DFT results

Compound, Space group, System, Method, Result, observed
Bi1 Br3, C2/m, -, vdW-DF-cx, volume 36.0 Å³ per atom, volume = 36.37 Å³/atom (diffraction)
Fe1 O6 Sb1 Ti1, P42nm, -, r2SCAN+U, volume 10.9 Å³ per atom, -
Ni3 O6 V2, P-1, -, r2SCAN+U, formation energy -1.75 eV per atom, -
Na2Ni(SeO4)2·2H2O, P-1, -, r2SCAN+U+rVV10, magnetic moment 0.00 μB per atom, -
B2 C2 Ce1, P4/mbm, -, DFT-PBE, shear modulus 124 GPa; Young's modulus 296 GPa, -
Mg3SbAs, C2/m, -, HSE06+D3, magnetic moment 0.00 μB per atom, -
In1 Mn1 O3, Cc, -, r2SCAN+U, volume 11.4 Å³ per atom, -
Bi2O3, P213, -, r2SCAN+rVV10, bulk modulus 43 GPa, "Bi2O3 (alpha, monoclinic, P21/c): bulk modulus = 85.4 GPa (powder, 300 K, high-pressure synchrotron XRD)"
Cs1 Fe1 O4 Si1, F-43m, -, r2SCAN+U, density 3.60 g/cm³, -
I7 Ta3 Te1, P3m1, -, DFT-HSE06, computed least direct gap 1.14 eV, -
Ag2 Pd1 Ti6, I4/mmm, -, DFT-r2SCAN, magnetic moment 0.00 μB per atom, -
H3 Pd1 Rb3, P4/mmm, -, DFT-r2SCAN, formation energy -0.24 eV per atom, -
Eu2 Li1 N1, R-3m, -, DFT-r2SCAN, volume 25.3 Å³ per atom, -
ordered YCuSe0.5S1.5, P-1, "gap: HSE06, wavelength: 589, thickness: 500", "r2SCAN+D4 with independent particles and HSE06's gap, where absorption reaches 1 per μm", photon energy at which absorption reaches 1 per μm 2.02 eV, -
F4 Hg1 Rb2, P4/mmm, -, DFT-HSE06, computed band gap 3.85 eV, -
Al7 Ni3 O24 Yb6, I-43d, -, "a learned potential, on a structure that the potential relaxed and DFT didn't", "volume by a learned potential, on a structure that it relaxed and DFT didn't 10.66 Å³ per atom; formation energy by a learned potential, on a structure that it relaxed and DFT didn't -3.109 eV per atom; energy above rivals by a learned potential, on a structure that it relaxed and DFT didn't 53 meV per atom", -
Fe1 Ge3 O8, Cmmm, -, r2SCAN+U, largest atomic moment 3.57 μB; magnetisation 0.41 T, -
Bi2 O7 Se2 Th3, R-3m, -, r2SCAN+rVV10, formation energy -2.98 eV per atom, -
F2 Ra1 S1 Sr1, P4/nmm, -, r2SCAN+rVV10, formation energy -3.40 eV per atom, -
scheelite LiYF4, -, -, DFT-HSE06, computed band gap 10.29 eV, "optical gap = 10.7 eV (single crystal, reflection spectra)"
B4 Hf2 N1 Ta1, P63/mmc, -, DFT-r2SCAN, bulk modulus 285 GPa, -
B1 Cu2 Li10 N5, R-3m, compare: mixture, PBEsol against the same mixture, energy in PBEsol above the mixture of its competing phases 45 meV per atom, -
Cu1 Na1 O1, P4/mmm, -, r2SCAN+rVV10, formation energy -1.01 eV per atom, -
Na2 Te2 Zn1, Ibam, -, DFT-PBE, volume 29.8 Å³ per atom, -
Bi3 Cs1 Mg4, P4/mmm, -, DFT-PBE, volume 34.7 Å³ per atom, -
C2 Li2 Mg1 O6, C2/m, -, DFT-HSE06, computed band gap 6.63 eV, -
NpAs, Pm-3m, -, DFT-PBE, volume 21.5 Å³ per atom, NpAs (Fm-3m): volume = 24.67 Å³/atom (diffraction)
KCuBrCl2, I4/mcm, -, r2SCAN+rVV10, magnetic moment 0.00 μB per atom, -
F3 Fr1 Mn1, R-3m, -, r2SCAN+U, computed least direct gap 3.87 eV, -
Cr1 F6 Sr2, I4/mmm, -, r2SCAN+U, volume 14.7 Å³ per atom, -
SrOs2As2, I4/mmm, -, DFT-r2SCAN, magnetic moment 0.00 μB per atom, -
Ni1 O2 Pd1, R-3m, -, DFT-PBE, largest atomic moment 0.66 μB; magnetisation 0.00 T; size of the spin polarisation at Fermi level 0.0 %; lead of parallel spins over the best other order -35 meV per magnetic atom, -